Computed values

Q: What does DFT (r2SCAN) give for Cu<sub>4</sub>Li<sub>4</sub>P<sub>3</sub> in P-3m1?
A: The V/N is 12.8 Å³ per atom.

Q: What does r²SCAN+rVV10 give for Cd<sub>4</sub>SiS<sub>6</sub> in Cc?
A: The V/N is 22.9 Å³ per atom.
As measured, it has a volume of 22.78 Å³/atom (diffraction).

Q: What does r²SCAN+rVV10 give for CsCu3O2 in P21/m?
A: The V/N is 21.1 Å³ per atom.
As measured, CsCu3O2 (P-3m1) has a volume of 21.65 Å³/atom (diffraction).

Q: What does r²SCAN+rVV10 give for In<sub>2</sub>Zn<sub>3</sub>Se<sub>6</sub> in R3?
A: The V/N is 25.2 Å³ per atom.

Q: What does DFT (r2SCAN) give for BaAcAl4H in P3m1?
A: The V/N is 25.4 Å³ per atom.

Q: What does DFT (r2SCAN) give for Al<sub>19</sub>Mg<sub>3</sub>Cu<sub>11</sub>Te<sub>37</sub> in P1?
A: The V/N is 29.3 Å³ per atom.

Task: estimate the r²SCAN+rVV10 result for CsCd4P3 in P4/mmm.
Answer: V/N 25.7 Å³ per atom

Task: estimate the DFT (r2SCAN) result for Ru<sub>2</sub>CaSi<sub>2</sub> in I4/mmm.
Answer: V/N 16.9 Å³ per atom

Q: What does rev-vdW-DF2 give for TiAu<sub>2</sub>PdO<sub>6</sub> in C2/m?
A: The V/N is 13.8 Å³ per atom.

Task: estimate the DFT-PBEsol result for Sr2Ir2I in P-6m2.
Answer: V/N 28.6 Å³ per atom

Task: estimate the r²SCAN+rVV10 result for OsSrO<sub>5</sub> in P4/nmm.
Answer: V/N 14.9 Å³ per atom

Q: What does r²SCAN+rVV10 give for ZrAg<sub>2</sub>Cs<sub>2</sub>Te<sub>4</sub> in C222?
A: The V/N is 36.2 Å³ per atom.
In experiments on it, the volume is 35.74 Å³/atom (diffraction).